We ran r²SCAN on AlN (remark: without LO-TO splitting) and found that its highest optical phonon frequency at Γ is 740 cm-1. In experiments on AlN (F-43m), the highest zone-centre phonon is 646 cm⁻¹ (film, infrared spectroscopic ellipsometry).